DFT results

We ran r2SCAN+D3(BJ) on FeTeCl7 (#1) and found that its ΔEf is -0.9 eV atom⁻¹.

When Rb2TiCl5 (#123) is calculated with SevenNet-l3i5 (machine-learned potential) (remark: without LO-TO splitting), the ω_max(Γ) is 307 cm^-1.

When HfN (#194) is calculated with HISS, the atomic volume is 11 A^3/atom. As measured, HfN (Fm-3m) has a volume of 11.53 Å³/atom (diffraction).

When ordered Ga0.5Al0.5P (#156) (biaxially strained by +2% in the (0001) plane, cell otherwise fixed) is calculated with GLLB-SC, the effective mass of electrons is 0.17 m₀.

We ran r2SCAN on ordered Sn0.75Ge0.25O2 (#47) (biaxially strained by +1% in the (010) plane, cell otherwise fixed) and found that its reciprocal of the direction-averaged inverse hole effective mass is 1.626 m₀, its strain energy is 3.619 meV/atom and its mean in-plane normal stress in the tension-positive convention is 5.500 GPa.

We ran PBEsol+DMFT on Y2TaCo2 (#71) and found that its computed energy band gap is 0.0 eV.

When Ba2FePtO6 (Fm-3m) is calculated with PBEsol, the magnetization M is 0.5 μ_B/atom.

We ran PBEsol on Nb2Co2GeSi (Pmc21) and found that its atomic volume is 13 A^3/atom.

We ran PBEsol on CsRbPtCl4Br2 (#119) and found that its lowest optical phonon frequency at Γ (imaginary shown as negative) is 35.24 cm^-1.

We ran PBEsol+D3(BJ)+SOC on SiC (#166) and found that its computed Eg^dir is 1.700 eV. Experiment gives SiC (cubic, F-43m) a smallest direct gap of 6.0 eV (300 K).

When MgTi2N (#12) is calculated with PET-OMat-S (machine-learned potential) (remark: doubtful), the Voigt–Reuss–Hill shear modulus is 58.19 GPa, the VRH Young's modulus is 145.9 GPa, the VRH Poisson's ratio is 0.254, the aggregate compressional wave velocity VP is 6.832 km/s, the polycrystalline shear wave velocity is 3.923 km/s and the θD from elastic constants is 529.4 K.

We ran r2SCAN+D3(BJ) on Mo2WVSe5Te3 (#6) (pressurized to 3 GPa) and found that its longest V bond length in the first coordination shell is 2.657 Å and its (V − V0)/V0 is -5.927 %.